{"compound": "L21 CrCo2Si", "method": "r²SCAN", "volume [A^3/atom]": 11}
{"compound": "Co3V5Y", "space_group": "Pmma, #51", "method": "r²SCAN", "volume [A^3/atom]": 14}
{"compound": "Zn2Na3P3", "space_group": "P-1, #2", "system": "spin-restricted", "method": "r²SCAN", "volume [A^3/atom]": 19}
{"compound": "MoSe3 (molybdenum triselenide)", "space_group": "P21, #4", "method": "r²SCAN+rVV10", "volume [A^3/atom]": 23}
{"compound": "MgWMo2Se6", "space_group": "Imm2", "method": "r²SCAN+rVV10", "volume [A^3/atom]": 20}
{"compound": "Ru3H", "space_group": "P-3m1", "method": "r²SCAN", "volume [A^3/atom]": 11}
{"compound": "TaGa2O5", "space_group": "Pnnm, #58", "method": "r²SCAN", "volume [A^3/atom]": 13}
{"compound": "La3As4", "space_group": "Fdd2, #43", "method": "r²SCAN+rVV10", "volume [A^3/atom]": 27}
{"compound": "V2W2Cl9", "space_group": "P1", "method": "r²SCAN", "volume [A^3/atom]": 26}
{"compound": "CuSO4·3H2O", "space_group": "Cc, #9", "method": "r²SCAN", "volume [A^3/atom]": 9, "experiment": "volume 8.85 Å³/atom (diffraction)"}
{"compound": "MoCu2O5", "space_group": "C2/m, #12", "method": "r²SCAN+U", "volume [A^3/atom]": 13}
{"compound": "Re2Si", "space_group": "Cmcm, #63", "method": "r²SCAN", "volume [A^3/atom]": 14}